First-principles data

When Cd0.5Zn0.5S0.5Se0.5 (wurtzite, P63mc) is measured, the band gap is 2.43 eV (film, 300 K, optical transmission). With hybrid DFT (HSE06), we obtain for CdZnSSe (P3m1) a computed minimum direct energy gap of 1.716 eV. In experiments on SnS2 (P63mc), a = 3.65, c = 11.8 Å (berndtite-4H). In experiments on SnS2 (hexagonal, P-3m1), the density is 4.5 g/cm³. With PBE+D3(BJ), we obtain for 4H-SnS$_2$ a ρ of 4.481 g cm⁻³, a mean NN distance of 2.582 Å, a lattice constant a of 3.666 Å, a unit-cell parameter c of 11.64 Å and a minimum pair distance r$_{min}$ around Sn sites of 2.581 Å. With BLYP, we obtain for NaAs (P212121) an incompressibility of 20 GPa. As measured, unstrained PtFe3 (Pm-3m) has a volume of 12.97 Å³/atom (diffraction). Calculations on L12-ordered PtFe$_3$ ((001) in-plane biaxial strain of +2.4%) with MEAM (force field) yield an average volume per atom of 13 Å³/atom. Experiment gives In2CdO4 (Fd-3m) a volume of 13.75 Å³/atom (diffraction). With PET-MAD-S 1.6 (machine-learned potential), we obtain for spinel In$_2$CdO$_4$ (Fd$\bar{3}$m) an average volume per atom of 14 Å³/atom. Calculations on rhombohedral Na$_2$F$_3$ (R$\bar{3}$c) with DFT-PBEsol yield an average volume per atom of 14 Å³/atom. Calculations on monoclinic ordered SnS$_{0.25}$Se$_{0.25}$Te$_{0.5}$ (P2/m) with DFT (r2SCAN) yield an average volume per atom of 29 Å³/atom. With DFT-PBE, we obtain for hexagonal FeMnAs (P$\bar{6}$2m) ((10$\bar{1}$0) in-plane biaxial strain of -3%) a net spin moment of 1.5 Bohr magnetons per atom. When SiO2 (Cc) is measured, a = 18.49, b = 4.991 Å (single crystal, single-crystal X-ray diffraction, on the paper's own axes). When SiO2 (low tridymite (monoclinic), Cc) at ambient pressure is measured, the density is 2.27 g/cm³ (293 K). With DFT-PBEsol, we obtain for monoclinic SiO$_2$ (Cc) (at 2 GPa) a lattice constant a of 5.008 Å, a b of 8.322 Å, a unit-cell parameter c of 8.084 Å, a ρ of 2.374 g cm⁻³, a mean NN distance of 1.613 Å and a shortest O–neighbor distance in the first coordination shell of 1.606 Å. Calculations on tetragonal NbHfPb$_2$O$_6$ (P4/mmm) with SevenNet-l3i5 (machine-learned potential) yield an average volume per atom of 14 Å³/atom. Calculations on a two-dimensional crystal of Ti$_3$SeS$_5$ with DFT-PBEsol yield a computed band gap of 0.0 eV. Calculations on cubic ordered Sn$_{0.125}$Si$_{0.375}$Ge$_{0.5}$ (P$\bar{4}$3m) with DFT (LDA) yield a lowest Γ-point phonon frequency excluding acoustic modes (imaginary reported as negative) of 67.33 cm⁻¹. With revTPSS, we obtain for MoWO5 (I4mm) a density of states within about 0.2 eV of the Fermi energy of 0.392 states/eV per atom. With DFT-PBE, we obtain for cubic PbZn$_2$Hg (F$\bar{4}$3m) an average volume per atom of 23 Å³/atom. Calculations on monoclinic ordered Sn$_{0.25}$Ge$_{0.25}$Si$_{0.5}$O$_2$ (Pm) ((001) in-plane biaxial strain of +1.5%) with DFT-PBEsol yield an average volume per atom of 9 Å³/atom. Calculations on rhombohedral Zr$_2$CN (R$\bar{3}$m) with DFT (LDA) yield a density of states within about 0.2 eV of the Fermi energy of 0.254 states/eV per atom and a mean magnitude of the group velocity on the Fermi surface of 8.295 10⁵ m/s. With PBE+rVV10L, we obtain for hexagonal WSTe (P$\bar{6}$m2) (with the lattice vectors of ReSTe) (remark: doubtful: the gap is so narrow that the bands may be crossed or inverted) a computed band gap of 0.1 eV. With PW91, we obtain for cubic LiPt$_3$ (Pm$\bar{3}$m) an incompressibility of 184 GPa. With PET-OMAD-S (machine-learned potential), we obtain for hexagonal Tl$_2$Se (P6$_3$/mmc) (at 0.5 GPa) (remark: without LO-TO splitting) a highest Γ-point phonon frequency of 98 cm⁻¹. Calculations on tetragonal ordered HgS$_{0.8}$Se$_{0.2}$ (I$\bar{4}$m2) with r2SCAN+D3(BJ) (remark: doubtful: it includes the strain energy of another functional's geometry) yield an E$_f$ of -0.2 eV per atom. Calculations on orthorhombic ZrAlLaO$_5$ (Amm2) (at 6 GPa) with WC yield a CBM effective mass of 0.61 m_e. With PET-OMat-S (machine-learned potential), we obtain for MnCoS2 (R-3m) an E$_f$ of -0.4 eV per atom. Calculations on FeNiTe2 (P-3m1) (-4.5% biaxial strain in the (10-10) plane, other dimensions held) with DFT-PBEsol yield a mean NN distance of 2.489 Å, a shortest Ni–neighbor distance in the first coordination shell of 2.489 Å and a maximum first-shell bond length around nickel of 2.570 Å. Measurements on InSb (F-43m) find a bulk modulus of 46.6 GPa (300 K, from measured elastic constants). Calculations on wurtzite InSb (B4-type starting model) with r2SCAN+SOC yield an incompressibility of 43 GPa.